crystal  symmetry  system  functional  remark  result  experiment
TiNbC2  No. 141  -  PET-OMAD-S (machine-learned potential)  -  elastic tensor component C44 124.3 GPa; polycrystalline Poisson's ratio ν (Hill average) 0.247; vL (polycrystal) 8.409 km/s; aggregate shear-wave velocity VS 4.875 km/s; Debye temperature from elastic constants 736.2 K  -
HgBeS2  No. 160  -  LDA  -  formation energy -0.58 eV atom⁻¹  -
B2 RbI  -  -  GW (G₀W₀@PBE)  -  calculated band gap 5.29 eV  RbI (Fm-3m): band gap 6.2 eV (at an uncertain temperature)
wurtzite CdS  P63mc  -  MS2  -  V/N 25.5 Å³/atom  volume 25.12 Å³/atom (diffraction)
zinc blende SiGe  No. 216  +1% equibiaxial strain in (001)  GFN1-xTB (tight binding)  doubtful: the gap is so narrow that the bands may be inverted  effective mass of electrons 0.32 mₑ  -
w-BN  -  -0.8% equibiaxial strain in (11-20)  GW (G₀W₀@PBEsol)  -  calculated direct gap Eg,dir 10.30 eV  BN (hexagonal (layered), P63/mmc): smallest direct gap 6.42 eV (film, 300 K, photocurrent excitation spectroscopy)
rock salt YAs  No. 225  -3% equibiaxial strain in (001)  PBEsol  doubtful  unscreened plasma energy in the basal plane 2.844 eV  -
HfSc3N4  Pm-3m  -  PET-OMAD-S (machine-learned potential)  -  V/N 11.1 Å³/atom  -